{"compound": "Y2RuSn2", "space_group": "C2/m", "method": "DFT-r2SCAN", "theoretical band gap with spin-orbit coupling [eV]": 0.00}
{"compound": "CsMo6Te7", "space_group": "R-3", "method": "r2SCAN+rVV10", "field gradient Vzz (Cs) [×10²¹ V/m²]": 3.02, "field gradient's asymmetry (Cs)": 0.00, "quadrupole coupling size (Cs) [MHz]": 0.250, "highest NQR line (Cs) [MHz]": 0.054}
{"compound": "LaYRhPt", "space_group": "Amm2", "method": "DFT-r2SCAN", "states at the Fermi level per eV per atom of its element (La 5d)": 0.60, "states at the Fermi level per eV per atom of its element (La 4f)": 0.062, "states at the Fermi level per eV per atom of its element (Y 4d)": 0.69, "states at the Fermi level per eV per atom of its element (Rh 4d)": 0.20, "states at the Fermi level per eV per atom of its element (Pt 5d)": 0.096}
{"compound": "Cs3HSe", "space_group": "Pmmn", "method": "r2SCAN+rVV10", "electron density of states mass [m_e]": 1.5, "effective density of conduction states at 300 K [per cm³]": 4.6e+19, "distance to the next conduction band [eV]": 0.42, "hole mass [m_e]": 5.0, "hole density of states mass [m_e]": 8.2, "effective density of valence states at 300 K [per cm³]": 5.9e+20}
{"compound": "HoErCBr2", "space_group": "P3m1", "method": "r2SCAN+rVV10", "formation energy [eV/atom]": -1.6}
{"compound": "Te", "space_group": "R-3", "observed": "Te (P3121): hole mass 0.26 m_e (along c); Te (P3221): hole mass 0.115 m_e (single crystal, in the basal plane, interband magneto-absorption at liquid helium temperature)", "method": "r2SCAN+rVV10", "hole mass (in the ab plane) [m_e]": 0.20, "hole mass (along c) [m_e]": 0.47}
{"compound": "ZrTaTe4", "space_group": "C2/m", "method": "r2SCAN+rVV10", "electrons per atom (filled shells, Te 5p)": 4.3, "band centre from the Fermi level (filled shells, Te 5p) [eV]": -3.13}
{"compound": "Sc2Zn6Si3", "space_group": "P-62m", "method": "DFT-r2SCAN", "electrons per atom (filled shells, Sc 3d)": 2.1, "band centre from the Fermi level (filled shells, Sc 3d) [eV]": -2.35, "electrons per atom (filled shells, Zn 3d)": 9.9, "band centre from the Fermi level (filled shells, Zn 3d) [eV]": -8.29, "electrons per atom (filled shells, Si 3p)": 3.9, "band centre from the Fermi level (filled shells, Si 3p) [eV]": -3.80}
{"compound": "Ca3Ir4Sn4", "space_group": "I-43m", "method": "DFT-r2SCAN", "shear modulus [GPa]": 28.5, "Young's modulus [GPa]": 78.8, "Poisson ratio": 0.38, "density [g/cm³]": 8.83, "hydrostatic bulk modulus [GPa]": 111, "universal anisotropy index": 0.71}
{"compound": "HfTiCoCu", "space_group": "F-43m", "method": "DFT-r2SCAN", "reflectance (450 nm) [%]": 35, "reflectance (550 nm) [%]": 43, "reflectance (633 nm) [%]": 47, "reflectance (650 nm) [%]": 47}
{"compound": "NiCu5Al2", "space_group": "P4/mmm", "method": "DFT-r2SCAN", "reflectance (450 nm) [%]": 44, "reflectance (550 nm) [%]": 66, "reflectance (633 nm) [%]": 75, "reflectance (650 nm) [%]": 75}
{"compound": "TiFe2Pt9", "space_group": "P4/mmm", "method": "DFT-r2SCAN", "log moment slope with log volume": 0.26, "hydrostatic bulk modulus [GPa]": 252}
{"compound": "MgZr3O", "space_group": "Cmcm", "method": "DFT-r2SCAN", "interband ε2 (3 eV)": 13, "interband ε2 (5 eV)": 6.0}
{"compound": "Cs3U2SCl10", "space_group": "I4/mmm", "method": "DFT-HSE06", "theoretical band gap [eV]": 1.1}
{"compound": "Tl3Ca2CeSe6", "space_group": "C2/m", "method": "r2SCAN+rVV10", "reflectance (450 nm) [%]": 21, "reflectance (550 nm) [%]": 22, "reflectance (633 nm) [%]": 27, "reflectance (650 nm) [%]": 26}
{"compound": "C13H8N4S4", "space_group": "C2/c", "method": "r2SCAN+rVV10 shifted to the HSE06 gap", "refractive index at 589 nm (along b)": 1.67, "refractive index at 589 nm (at 41° from c)": 2.13, "refractive index at 589 nm (at 47° from a)": 2.28}